compound & space group & experimental value & functional & shear modulus [GPa] & Young's modulus [GPa] \\
\hline
Cr3FeO6 & R3 & - & r²SCAN+U & 115 & 295 \\
Bi5Pd2Ge3Sb5O30 & P312 & - & r²SCAN+rVV10 & 71 & 186 \\
Pb2Ba & P-3m1 & - & r²SCAN & 17 & 43 \\
Rh2RuLaSi2 & Imma & - & LDA & 97 & 249 \\
In4NaSe5 & I4/m & - & r²SCAN & 23 & 60 \\
Os3MoSi4 & R3 & - & r²SCAN & 93 & 246 \\
Ni5SiO8 & C2/m & - & r²SCAN+U & 68 & 184 \\
BiRbS2 & R-3m & - & r²SCAN & 24 & 61 \\
Ru3Ba2O9 & I23 & - & r²SCAN & 53 & 135 \\
Cd4Mg2Ba & Pnma & - & r²SCAN & 20 & 53 \\
V2Ni11O16 & Cm & - & r²SCAN+U & 82 & 215 \\
Zr2Ni & Fd-3m & Zr2Ni (I4/mcm): Young's modulus = 76.82 GPa (polycrystal, film, nanoindentation) & r²SCAN & 28 & 78 \\
Ca3SnSe2S2 & P4/mmm & - & r²SCAN+rVV10 & 36 & 89 \\
Cd2AsP & P21/c & - & r²SCAN+rVV10 & 29 & 77 \\
CoTe5 & P-3m1 & - & r²SCAN+rVV10 & 15 & 40 \\
ZnHgTe2 & P-4m2 & - & r²SCAN & 18 & 48 \\